Task: estimate the PBEsol result for L10 PtCo.
Answer: net magnetic moment μ 1.11 μB per atom
In experiments on it, the net moment is 1.2 μB/atom.

Q: What does PBE+U give for HgFe3Cs4F12 (R-3m)?
A: The net magnetic moment μ is 0.60 μB per atom.

Q: What does PBE give for AgCo2Ta (Fm-3m) (in the TaRu2Ag lattice)?
A: The net magnetic moment μ is 0.00 μB per atom.

Q: What does LAK give for PdCo (R-3m)?
A: The net magnetic moment μ is 1.10 μB per atom.
Experimentally, PdCo (phase not stated) has a saturation moment per atom of 1.16 μB.